Computed values

PBE run on Eu2Rb3H7 (I4/mmm, tetragonal) finished: highest magnetic moment on any atom = 6.56 μ_B, magnetization = 0.60 T, magnitude of the spin polarisation of the Fermi-level density of states = 100 %, energy gain of the FM state over the most stable alternative spin configuration = 0.0 meV per magnetic atom
r2SCAN+rVV10 run on AlNi2KO6 (R-3, rhombohedral) finished: ρ = 3.64 g cm⁻³, decomposition energy ΔEd (compound minus competing phases) = -30 meV/atom, E_coh = 4.95 eV per atom
rev-vdW-DF2 run on AgAuBr2Cl2 (P21/c) finished: average volume per atom = 25.9 Å³ per atom
r2SCAN+rVV10 run on WMnCsBr6 (F-43m, cubic) finished: ρ = 4.88 g cm⁻³, decomposition energy ΔEd (compound minus competing phases) = 225 meV/atom, E_coh = 3.32 eV per atom
r2SCAN run on ZnPt3Sc2 (Cmmm, orthorhombic) finished: average volume per atom = 16.3 Å³ per atom
r2SCAN run on As4OS3·H2O (P1, triclinic) finished: ion-clamped dielectric constant (r²SCAN) = 4.84
r2SCAN+rVV10 run on NiBr2 (R-3m, rhombohedral) finished: average volume per atom = 23.3 Å³ per atom; vs measured: volume = 24.21 Å³/atom (diffraction)
r2SCAN+U run on Sn2MnLi3O7 (C2/c, monoclinic) finished: formation energy = -2.04 eV per atom
r2SCANh run on BC8N (Imm2, orthorhombic) finished: average volume per atom = 5.7 Å³ per atom
r2SCAN run on LaPtB (I41md) finished: average volume per atom = 18.8 Å³ per atom
r2SCAN run on TlLu3N (Pm-3m, cubic) finished: ρ = 12.24 g cm⁻³, decomposition energy ΔEd (compound minus competing phases) = -45 meV/atom, E_coh = 5.04 eV per atom, DOS(EF) = 0.359 per eV per atom
r2SCAN+rVV10 run on Bi2CaXeO4 (P4/mmm, tetragonal) finished: compression modulus = 31 GPa
r2SCAN run on AlGaBa (P-6m2, hexagonal) finished: average volume per atom = 30.0 Å³ per atom
r2SCAN run on Bi2Th3O7Se2 (P-3m1) finished: ρ = 9.03 g cm⁻³, decomposition energy ΔEd (compound minus competing phases) = 23 meV/atom, E_coh = 6.32 eV per atom
r2SCAN+rVV10 run on V2LiI6 (Fdd2, orthorhombic) finished: ρ = 4.98 g cm⁻³, E_coh = 3.14 eV per atom, DOS(EF) = 0.503 per eV per atom
r2SCAN run on Y2NbReN6 (P21) finished: average volume per atom = 12.2 Å³ per atom
r2SCAN run on KMoSn3 (Pm-3m) finished: average volume per atom = 29.8 Å³ per atom
r2SCANh run on AgPS (I-4, tetragonal) finished: calculated min. direct gap = 2.61 eV, ρ = 3.84 g cm⁻³
an independent-particle absorption spectrum (r2SCAN+rVV10, shifted to HSE06's gap) run on Sr3SnSe4 (R3m), gap: HSE06, wavelength: 589, thickness: 500 finished: calculated blueshift of the optical absorption onset from the electronic band gap = 0.14 eV, refractive index n (λ = 589 nm) = 3.18, Δn at 589 nm = 0.068
r2SCAN run on OsLiBrF5 (P4/n, tetragonal) finished: average volume per atom = 16.9 Å³ per atom
HSE06 run on Cs2LiScF6 (Fm-3m) finished: calculated bandgap = 9.21 eV
PBE run on V3B2 (P4/mbm) finished: elastic shear modulus = 201 GPa, elastic modulus = 478 GPa
PBE run on 4H-MnBaO3 finished: average volume per atom = 12.9 Å³ per atom; vs measured: MnBaO3 (R-3m): volume = 12.93 Å³/atom (diffraction)
PBEsol run on Pd3Ca5Sb2 (R-3m, rhombohedral) finished: ρ = 5.45 g cm⁻³, DOS(EF) = 0.36 per eV per atom